First-principles data

HSE06 run on PbO (lead(II) oxide), freestanding sheet finished: calculated band-gap energy = 3.4 eV
MACE-MPA-0 (machine-learned potential) run on In2Cu3Li (#187) finished: frequency of the lowest Γ-point optical mode (negative values denote imaginary frequencies) = 34.12 1/cm
LDA run on TiS2 (P-3m1), -1.2% biaxial strain in the (0001) plane finished: V/N = 17 Å^3/atom; vs experiment: unstrained TiS2 (P-3m1): volume 18.96 Å³/atom (diffraction)
PBEsol run on AuAgTe (#63), -3% [001] uniaxial strain finished: distance from Au to its farthest first-shell neighbor = 2.932 Å, strain averaged over the two transverse directions = 0.407 %
PBEsol run on NbWTe4, freestanding sheet, +2% equibiaxial in-plane strain finished: N(E) within ~0.2 eV of E_F = 0.682 states/eV per atom, E_strain = 7.937 meV/atom, average in-plane stress (tensile positive) = 1.679 N/m
SevenNet-0 (machine-learned potential) run on V3PbGe4 (#38) (remark: doubtful: it relaxed to a cell whose proportions differ from the given one's by over 8%) finished: V/N = 17 Å^3/atom
PBE+U run on CoScLiF6 (#102) finished: calculated lowest unoccupied minus highest occupied band energy on the Brillouin-zone sampling grid (can exceed the band gap, 0 if smaller than 0.1 eV) = 3.60 eV
PET-MAD-S 1.6 (machine-learned potential) run on AlYN2 (#166) finished: incompressibility = 187 GPa